Computed values

PET-OMAD-S (machine-learned potential) gives InSc2YN4 (I4/mmm, #139) a mean atomic volume of 12.4 Å^3/atom.
When unstrained ZnO (P63mc) is measured, the volume is 11.90 Å³/atom (293 K, diffraction). PET-MAD-S 1.6 (machine-learned potential) predicts that wurtzite ZnO (P63mc) (-1% uniaxial strain along [11-20]) has a mean atomic volume of 11.8 Å^3/atom.
rev-vdW-DF2 predicts that HfPdSe4 (P2/m) (-1.5% biaxial strain in the (100) plane) has a mean atomic volume of 22.4 Å^3/atom.
rVV10 predicts that Zn2SSe (P-4m2, #115) (+0.75% (001) biaxial strain) has a mean atomic volume of 22.2 Å^3/atom.
Measurements on unstrained KCrO2 (R-3m) find a volume of 11.97 Å³/atom (diffraction). PET-OMat-S (machine-learned potential) gives KCrO2 (potassium chromite) (C2/m, #12) (-1% (100) biaxial strain) a mean atomic volume of 12.5 Å^3/atom.
Measurements on Mo6NaSe8 (R-3) at ambient pressure find a volume of 20.66 Å³/atom (300 K, diffraction). PET-OMat-S (machine-learned potential) gives Mo6NaSe8 (R-3, #148) (4 GPa) a mean atomic volume of 19.7 Å^3/atom.
DFT-PBE gives PdW (P4/mmm, #123) a mean atomic volume of 15.4 Å^3/atom.
PET-OMat-S+D3(BJ) (machine-learned potential) predicts that Sn2HfS6 (C2/m, #12) (3 GPa) has a mean atomic volume of 20.7 Å^3/atom.